Calculated properties

DFT-LDA gives HfSnS4 [P-3m1] (1 + 1 superlattice) a theoretical bandgap energy of 0.86 eV.
r2SCAN0 predicts that chalcopyrite CuGaSe2 [I-42d] (at 2 GPa) has a theoretical bandgap energy of 2.35 eV. Experiment gives CuGaSe2 (I-42d) at ambient pressure a band gap of 1.6 eV.
vdW-DF gives orthorhombic AlGaN2 [Pmc2_1] (-3% biaxial (001) strain at constant perpendicular cell length) a theoretical bandgap energy of 3.69 eV.
r2SCAN+D3(BJ)-ATM predicts that monoclinic Ga2N4ScY [C2/m] has a lowest ω_opt(Γ) (< 0 if imaginary) of 121.5 cm^-1, a mean clamped-ion dielectric constant of 7.925 and an isotropically averaged refractive index n(λ → ∞) of 2.815.
PET-OMat-S (machine-learned potential) gives La3YSb2Se2 [Pm] a formation energy per atom of -1.59 eV per atom.
hybrid DFT (HSE06) gives tetragonal Al2CoTi [P4/mmm] an average DOS within approximately ±0.2 eV of the Fermi level of 0.461 states/eV per atom and an average Fermi velocity of 4.648 10⁵ m/s.
BEEF-vdW predicts that cubic Ga3Sc [Fm-3m] has a mean atomic volume of 19.2 Å3/atom. Experiment gives Ga3Sc (Pm-3m) a volume of 17.17 Å³/atom (diffraction).
hybrid DFT (HSE06) gives monoclinic As2La6P3Sb [C2/m] a mean atomic volume of 29.4 Å3/atom.